Computed values

r2SCAN+D4 run on Bi2TaTi [P4mm] finished: cell volume per atom = 24.7 A^3/atom
hybrid DFT (HSE06) run on WTi5O13 [P-1] finished: cell volume per atom = 10.7 A^3/atom
r2SCAN+rVV10 run on zircon-type scandium orthophosphate finished: cell volume per atom = 10.4 A^3/atom; vs experiment: volume 10.43 Å³/atom (diffraction)
r2SCAN+rVV10 run on Ba3GeTe5 [Pnma] finished: cell volume per atom = 37.6 A^3/atom